1. CdMgLi2P2 (space group P-4m2): LAK volume 19 Å^3/atom
2. NbYSi (space group P4/nmm): PET-OMat-S (machine-learned potential) lowest zone-center optical phonon frequency (negative if imaginary) 122.5 cm^-1
3. ScYCSe (space group P-6m2): r²SCAN calculated band gap 0.0 eV
4. AgCNS (space group C2/c), +1.5% shear strain between [010] and [100]: LDA E_strain 0.276 meV/atom, σ_shear 0.394 GPa
5. Li5H4F (space group C2/m): SevenNet-l3i5 (machine-learned potential) ΔEf -0.9 eV/atom
6. anticotunnite Li2O, +2.4% biaxial strain in the (001) plane, other dimensions held: GGA-PBEsol εs 18; vs expt.: unstrained Li2O (Fm-3m): static permittivity 6 (at 7-15 GHz, before irradiation, microwave cavity perturbation)
7. Ba2IrNiO6 (space group Fm-3m), +1% biaxial strain in the (001) plane: GGA-PBEsol spin polarisation near the Fermi level 50.35 %, maximum atom-resolved spin moment 1.669 μB, E_strain 1.693 meV/atom
8. AlWO4 (space group Cmmm), +2.4% biaxial strain in the (010) plane: rSCAN volume 10 Å^3/atom; vs expt.: unstrained AlWO4 (C2/m): volume 9.78 Å³/atom (diffraction)
9. SnPdTi6 (space group Pm-3): PET-MAD-S 1.6 (machine-learned potential) ΔEf -0.3 eV/atom
10. SnTe3 (space group P4/mmm): r²SCAN (remark: doubtful) lowest zone-center optical phonon frequency (negative if imaginary) 12.44 cm^-1
11. Ni2BaP2 (space group I4/mmm), at 4.5 GPa: optPBE-vdW volume 18 Å^3/atom
12. AlFe (space group Imma), at 6 GPa: r²SCAN+SOC (remark: doubtful: the cells may differ in a second way, such as a distortion that only some of them made, so their differences needn't come from the stated change) near-Fermi-level density of states (DOS, window half-width ≈ 0.2 eV) 0.706 states/eV per atom, maximum atom-resolved spin moment 2.273 μB, magnitude of the largest atomic orbital magnetic moment 0.059 μB; vs expt.: AlFe (Pm-3m) at ambient pressure: ordered moment 0 μB (for Fe)
13. L12 Rh3Nb: WC near-Fermi-level density of states (DOS, window half-width ≈ 0.2 eV) 0.568 states/eV per atom, ⟨vF⟩ 5.202 10⁵ m/s
14. LaRh2Zn3 (space group P6/mmm), +2% uniaxial strain along [1-100], other dimensions held: GGA-PBEsol near-Fermi-level density of states (DOS, window half-width ≈ 0.2 eV) 0.527 states/eV per atom, E_strain 2.972 meV/atom, uniaxial stress σ (positive in tension) 2.711 GPa
15. β-Lu2Si2O7, -1.5% biaxial strain in the (100) plane: r²SCAN a-axis lattice constant 6.823 angstrom, b 8.698 angstrom, c-axis length 4.656 angstrom, ρ 6.350 g cm⁻³, average nearest-neighbor distance ⟨dNN⟩ 1.725 angstrom, smallest first-neighbour distance of silicon 1.616 angstrom; vs expt.: Lu2Si2O7 (C2/m): a = 6.762, b = 8.835, c = 4.711 Å (293 K, X-ray diffraction, on the paper's own axes); unstrained Lu2Si2O7 (thortveitite type, monoclinic, C2/m): density 6.23 g/cm³
16. Sc3ZnC (space group Pm-3m): r²SCAN ΔEf -0.6 eV/atom
17. RhCa2Si (space group Amm2): LDA+SOC (remark: doubtful: it includes the strain energy of another functional's geometry) ΔEf -0.6 eV/atom
18. Li2HgSiSe2Te2 (space group Fmm2), +1.2% shear strain between [010] and [100]: r²SCAN calculated band gap 0.9 eV
19. CrAs2 (space group C2/m): HSE calculated band gap 0.0 eV
20. TiTa2N3 (space group Cm): GGA-PBEsol near-Fermi-level density of states (DOS, window half-width ≈ 0.2 eV) 0.524 states/eV per atom, Hill shear modulus 222.9 GPa, modulus of elasticity (Hill average) 545.8 GPa, direction-averaged Drude plasma frequency 3.541 eV, orientation-averaged ρλ product 13.17 10⁻¹⁶ Ω m², Poisson's ratio from the Hill-averaged bulk and shear moduli 0.224
21. Sc3SeP2 (space group Immm): HSE ΔEf -1.8 eV/atom
22. CuGaC4P3N (space group R3m): r²SCAN orientationally averaged electronic relative permittivity εr,∞ 3.284, mean long-wavelength refractive index 1.812, signed birefringence (nε − nω) -0.237
23. BaZnF4 (space group Cmcm): PET-MAD-S 1.6 (machine-learned potential) ΔEf -3.4 eV/atom
24. HfZrRu2Bi2 (space group P-4m2): PET-OMAD-S (machine-learned potential) B0 129 GPa